Calculations on Ba2ZnAs2 (space group Ibam, #72) with TASK yield a theoretical excess of the least direct gap over the band gap in TASK of 0.15 eV.
Calculations on KSmB12 (space group Fm-3m, #225) (wavelength: 633, thickness: 10) with PBEsol yield a contrast of the reflectance between polarisations at 633 nm of 0 points, a mean absorption of a small sphere in water from 400 to 700 nm of 6.8 μm² per μm³, a mean absorption of a small sphere in water from 700 to 1350 nm of 0.64 μm² per μm³ and a mean ε2 of the transitions between bands from 800 to 2500 nm of 0.2.
With an optimally tuned hybrid, we obtain for CaO a theoretical band gap of 6.37 eV. Measurements on it find a band gap of 7.0 eV.
With r²SCAN+rVV10, for the best-conducting or the mean polarisation, we obtain for Ho10Tl3Bi3 (space group P-62m) (remark: above a zero of ε1 at 0.13 eV that is too damped to count) an energy of the lowest plasmon for the best-conducting or the mean polarisation of 13.42 eV.
With HSE06, we obtain for SrLa2BeO5 (space group Pna21, #33) a volume of 13.2 Å³/atom.
With r2SCAN, we obtain for Sc3Mg2Pd3 (space group P4mm, #99) (spin-orbit: if heavy) a logarithmic mean energy of the phonons that couple in r2SCAN, with any correction for spin-orbit coupling of 13.7 meV and a product of λ and the phonons' mean square energy in r2SCAN, with any correction for spin-orbit coupling of 94 meV².
Calculations on Ruddlesden–Popper Sr3Sn2O7 (space group Cmc21, #36) with r2SCAN yield a lattice thermal conductivity along a at 300 K by the Boltzmann equation in r2SCAN of 2.05 W/(m K), a lattice thermal conductivity along b at 300 K by the Boltzmann equation in r2SCAN of 2.51 W/(m K), a lattice thermal conductivity along c at 300 K by the Boltzmann equation in r2SCAN of 2.78 W/(m K), a free path beyond which half of the heat is carried at 300 K by the Boltzmann equation in r2SCAN of 26.3 nm, a mean lattice thermal conductivity with one isotope of each element at 300 K by the Boltzmann equation in r2SCAN of 2.45 W/(m K) and a share of the heat-carrying phonons' scattering that is by four-phonon collisions at 300 K by the Boltzmann equation in r2SCAN of 13.5 %.
With HSEsol, we obtain for BaCdGa4O8 (space group P-31m) a theoretical band gap of 3.85 eV.
With r2SCAN, we obtain for Ba5Si8O21 (space group C2/c, #15) a net moment of 0.00 μB/atom.
With PBEsol, we obtain for Nb2Se (space group C2/m, #12) an energy of formation of -0.58 eV/atom.
With HSE06, we obtain for Ba2UO5 (space group C2/c, #15) a theoretical least direct gap of 4.17 eV, a theoretical band gap with spin-orbit coupling of 3.79 eV, a density of 6.79 g/cm³ and an energy above competing phases of -30 meV/atom.
With r²SCAN, quasi-harmonic to first order, we obtain for MnP-type NiSi (space group Pnma, #62) a mean linear thermal expansion at 300 K by r2SCAN of 9.5 10⁻⁶/K, a mean linear thermal expansion from 300 to 1000 K by r2SCAN of 10.6 10⁻⁶/K, a mean Grüneisen parameter at 300 K by r2SCAN of 1.63 and a thermal pressure coefficient at 300 K by r2SCAN of 4.95 MPa/K. In experiments on NiSi (Pnma), the linear thermal expansion coefficient is 12 10⁻⁶/K (approximate average for polycrystalline thin film).
With r²SCAN+rVV10, we obtain for Ba4SiP4 (space group P-43n) a shear modulus of 23 GPa and a Young's modulus of 59 GPa.
With r2SCAN, we obtain for Zr3Ni3Sb4 (space group I-43d, #220) an energy of formation of -0.72 eV/atom.
Calculations on InSnTe3 (space group R-3) (temperature: 900, bands: hse06, carriers: electrons, doping: 19) with r²SCAN's bands fitted to HSE06's (with spin-orbit coupling) yield a band gap of the bands used, in HSE06 with spin-orbit coupling of 0.66 eV.
With r²SCANh, we obtain for Rb2Mo3O10 (space group C2/c, #15) a theoretical least direct gap of 4.77 eV, a theoretical band gap with spin-orbit coupling of 4.71 eV, a density of 3.90 g/cm³ and an energy above competing phases of -6 meV/atom.
Calculations on a (110)-oriented surface of kesterite Cu2BeSnS4 with r²SCAN+rVV10 yield a surface energy of 1.05 J/m2.
With r2SCAN, we obtain for 27R-SiC (space group R3m, #160) a net moment of 0.00 μB/atom.
Calculations on a (010)-oriented surface of Sn2S (space group Cmcm, #63) with r²SCAN+rVV10 yield a surface energy of 0.16 J/m2.
With HSE06, we obtain for Hf2TiO6 (space group P42/mnm) a theoretical least direct gap of 4.41 eV, a theoretical band gap with spin-orbit coupling of 4.35 eV, a density of 7.84 g/cm³ and an energy above competing phases of 52 meV/atom.
With r2SCAN, we obtain for K2W2O7 (space group P21/c) a volume of 14.6 Å³/atom. When it is measured, the volume is 14.36 Å³/atom (diffraction).
Calculations on Zr4Pd2N (space group Fd-3m) with r2SCAN yield a theoretical band gap of 0.00 eV.
Calculations on Zr3Tc2Pd (space group P4/mmm, #123) with r2SCAN yield a net moment of 0.00 μB/atom.
With the Boltzmann equation for a metal (r²SCAN, scaled by Ziman's formula, with PBEsol's spin-orbit correction), we obtain for WRh6Sn (space group P4/mmm) a phonon-limited resistivity at 77 K by Ziman's formula in r2SCAN, with any correction for spin-orbit coupling of 2.82 μΩ cm.